Computed values

* Ag2Pt3Zn (space group P4/mmm): DFT (PBEsol) formation energy -0.2 eV/atom
* NbTiZnIn (space group P4mm, No. 99), in the HfTiZnIn lattice: r2SCAN meta-GGA resistivity times mean free path, ρλ (along c) 62.24 10⁻¹⁶ Ω m²
* YIrSi₃ (space group I4mm, No. 107): optB86b-vdW+U density of states within about 0.2 eV of the Fermi level 0.280 states/eV per atom
* ordered Hf₀.₂₅Zr₀.₅Ti₀.₂₅O₂ (space group P-42m, No. 111), biaxial ε_∥ = +0.5%, (100) plane: evGW@r2SCAN calculated smallest direct gap 6.174 eV
* InAl3P3Sb (space group Pmm2), +3% biaxial strain in the (001) plane: PET-OMAD-S (machine-learned potential) lowest optical phonon at the zone centre (negative if imaginary) 63.23 cm⁻¹
* ordered Mg₀.₁₂₅Hg₀.₂₅Zn₀.₆₂₅Te (space group P3m1, No. 156): DFT (PBEsol) formation energy -0.4 eV/atom
* CoC₂N₂S₂ (space group P-1, No. 2): rVV10 density 2.690 g/cm³, mean distance to the nearest neighbour 1.411 Å, lattice constant a 3.673 Å, lattice constant b 5.403 Å, lattice constant c 5.929 Å, mean distance from the Co site to its 2 nearest neighbours 1.855 Å; vs expt.: CoC2N2S2 (C2/m): density 1.955 g/cm³
* Ga₃BN₂P₂ (space group P3m1, No. 156): HSE06 hybrid DFT elastic Debye temperature 589.1 K
* copper aluminum ditelluride (space group I-42d, No. 122), biaxial ε_∥ = +1.5%, (100) plane: r2SCAN0 calculated smallest direct gap 3.126 eV, energy relative to the unstrained cell 2.702 meV/atom, mean in-plane stress, positive in tension 1.075 GPa; vs expt.: unstrained CuAlTe2 (I-42d): band gap 2.06 eV (approximate)
* α-quartz silica (space group P3₂21, No. 154): HSE06+BSE binding energy of the lowest direct exciton 1.224 eV, refractive index at 589 nm with excitons 1.600; vs expt.: exciton binding energy 0.6 eV (α-quartz, single crystal, approximate, absorption edge minus first exciton peak), refractive index 1.54 (quartz, natural)
* ordered In₀.₂₅Ga₀.₇₅N (space group P-4m2, No. 115): GLLB-SC calculated smallest direct gap 1.809 eV; vs expt.: In0.25Ga0.75N (alloy, P63mc): band gap 2.55 eV (film, 105 nm, 295 K, optical transmission)
* BaTl₂Se₄ (space group Cccm, No. 66): r2SCAN meta-GGA lowest optical phonon at the zone centre (negative if imaginary) 28.54 cm⁻¹